According to rSCAN, HfSiO4 (space group Cmmm, orthorhombic) (remark: doubtful: it includes the strain energy of another functional's geometry) has a ΔHf of -3.24 eV/atom. Experiment gives HfSiO4 (I41/amd) a formation enthalpy of -2050 kJ/mol (powder, 298 K, drop solution calorimetry). According to PET-OMat-S (machine-learned potential), ordered In0.5Ga0.5Se (space group P4/nbm, tetragonal) has a ΔHf of -0.43 eV/atom. According to PBE+D3(BJ), Li2CuAgGa4S8 (space group Amm2, orthorhombic) (remark: doubtful: it includes the strain energy of another functional's geometry) has a ΔHf of -0.85 eV/atom. According to DFT (r2SCAN), Ba3Al3Si2Ge (space group R32, rhombohedral) has a ΔHf of -0.50 eV/atom. According to DFT-PBEsol, orthorhombic NiGe (space group Pnma) (remark: doubtful: it includes the strain energy of another functional's geometry) has a ΔHf of -0.37 eV/atom. According to MACE-MPA-0+D3(BJ) (machine-learned potential), ordered SnS0.75Se1.25 (space group Cm, monoclinic) has a ΔHf of -0.45 eV/atom. At the DFT (LDA) level, SnSi2 (space group I-4m2, tetragonal) (remark: doubtful: it includes the strain energy of another functional's geometry) shows a ΔHf of 0.14 eV/atom. According to DFT-PBEsol, MnPdTe2 (space group P-3m1, trigonal) has a ΔHf of -0.21 eV/atom. At the MACE-MPA-0 (machine-learned potential) level, IrRh2 (space group P-3m1) shows a ΔHf of -0.01 eV/atom. According to PW91, MgGeO2 (space group P21/m, monoclinic) (remark: doubtful: it includes the strain energy of another functional's geometry) has a ΔHf of -1.78 eV/atom. At the r²SCAN+rVV10 level, Bi2Sb4Te9 (space group Cm, monoclinic) (remark: doubtful: it includes the strain energy of another functional's geometry) shows a ΔHf of -0.18 eV/atom. According to PBE+D3, MgCdHgTe3 (space group C222, orthorhombic) has a ΔHf of -0.43 eV/atom. At the rSCAN level, Na4TeO5 (space group P-1, triclinic) (remark: doubtful: it includes the strain energy of another functional's geometry) shows a ΔHf of -1.71 eV/atom. At the DFT (LDA) level, ordered SnS1.25Se0.75 (space group P3m1, trigonal) (remark: doubtful: it includes the strain energy of another functional's geometry) shows a ΔHf of -0.44 eV/atom. According to DFT-PBEsol, Mg2Zn3CdO6 (space group Cm) has a ΔHf of -1.80 eV/atom. At the DFT (r2SCAN) level, trirutile MgTa2O6 (remark: doubtful: it includes the strain energy of another functional's geometry) shows a ΔHf of -3.17 eV/atom.